compound  space group  system  theory  atomic volume [Å³ per atom]  experiment
Zn3SSeTe  P3m1  ε_biax = -3% in the (11-20) plane  SevenNet-l3i5 (machine-learned potential)  23.8  -
TiTaMo4  P2/m  -  DFT-LDA  15.4  -
Si2GeSn  P3m1  +2% biaxial strain in the (0001) plane  r²SCAN  25.0  -
GeSi2O6  C222  ε_biax = +2% in the (100) plane  GGA-PBEsol  15.0  -
SiGeO4  P-421m  -  GGA-PBE  8.9  -
Pd4Au3Ag2In3  P-3m1  at 3 GPa  PET-OMat-S (machine-learned potential)  17.3  -
cubic AlN  F-43m  uniaxially strained by -2% along [001]  RPBE  10.7  unstrained AlN (P63mc): volume = 10.43 Å³/atom (diffraction)
2H-SiGe  -  ε_biax = +3% in the (0001) plane  revPBE  24.0  -